{"compound": "NaCsPH", "space_group": "P3m1, No. 156", "system": "Ge at the P position, dopant: Ge, 16.7%", "method": "GGA-PBEsol", "net spin moment of the cell [μB]": 1, "largest spin moment on one atom [μB]": 0.060}
{"compound": "ordered Sn0.4375Ge0.375Si0.1875", "space_group": "Pm, No. 6", "system": "Pb at the Sn position (site 1 of 7), 1 in every 14 substituted", "method": "MACE-MPA-0 (machine-learned potential)", "substitution energy [eV]": 0.52}
{"compound": "TiNiCo2Al10", "space_group": "I4/mmm", "method": "WC", "density of states within about 0.4 eV of the Fermi level [states/eV per atom]": 0.424}
{"compound": "NiMoTiHf", "space_group": "F-43m, No. 216", "system": "neutral Mo vacancy defect, 32-atom supercell, referenced to the pure elements", "method": "SevenNet-0 (machine-learned potential)", "formation energy [eV]": 0.33}
{"compound": "SrCuS2", "space_group": "Cmcm", "system": "(001) surface, 9.0 Å film", "method": "r²SCAN", "ionization energy [eV]": 4.91}
{"compound": "Ga4InAgTe8", "space_group": "C2, No. 5", "system": "As at the Te position (site 1 of 4), dopant: As, 6.25%", "method": "r²SCAN", "lattice constant a [Å]": 8.660, "lattice constant b [Å]": 11.87, "lattice constant c [Å]": 8.634, "mean distance from the doped site to its 3 nearest neighbours [Å]": 2.508, "change in volume per atom [%]": -2.314}
{"compound": "columbite titania", "system": "As at the O position, 1 in every 32 substituted", "method": "TASK", "net spin moment of the cell [μB]": 1, "largest spin moment on one atom [μB]": 0.550}
{"compound": "SnHf2", "system": "(001)-oriented film, thickness ≈ 14 Å", "method": "DFT-LDA", "density of states within about 0.2 eV of the Fermi level [states/eV per atom]": 1.207}
{"compound": "Ir3Mo", "space_group": "P63/mmc, No. 194", "system": "Ca at the Ir position, 1 in every 18 substituted", "method": "GGA-PBEsol", "substitution energy [eV]": 2.78}
{"compound": "KHBr2(100) slab", "space_group": "I4/mcm, No. 140", "system": "t_film = 10.9 Å", "method": "SCAN", "ionization energy [eV]": 7.00}
{"compound": "SnSSe", "space_group": "I212121", "system": "As substituting for Se, 10% As", "method": "HSE", "calculated widest gap near the Fermi level [eV]": 1.837, "calculated gap between filled and empty levels [eV]": 1.837, "net spin moment of the cell [μB]": 1, "largest spin moment on one atom [μB]": 0.546, "experiment": "SnSSe (alloy, P-3m1): band gap 1.59 eV (nanostructure, diffuse reflectance)"}
{"compound": "In4PdY5(110) slab", "space_group": "P4/mmm, No. 123", "system": "t_film = 7.4 Å", "method": "GGA-PBEsol", "work function [eV]": 3.64}
{"compound": "AgRuO3", "space_group": "Pmmm, No. 47", "method": "r²SCAN", "density of states within about 0.4 eV of the Fermi level [states/eV per atom]": 0.537}
{"compound": "ZnRh2Y2", "space_group": "C2/c, No. 15", "method": "r²SCAN", "density of states within about 0.2 eV of the Fermi level [states/eV per atom]": 0.495}
{"compound": "Cr3TiTe8", "space_group": "R-3m, No. 166", "method": "r2SCAN+rVV10", "volume [Å³ per atom]": 27.1}
{"compound": "Ge5S2Se2Te(010) slab", "space_group": "Cm, No. 8", "system": "t_film = 5.9 Å", "method": "r²SCAN", "calculated band gap [eV]": 0.67}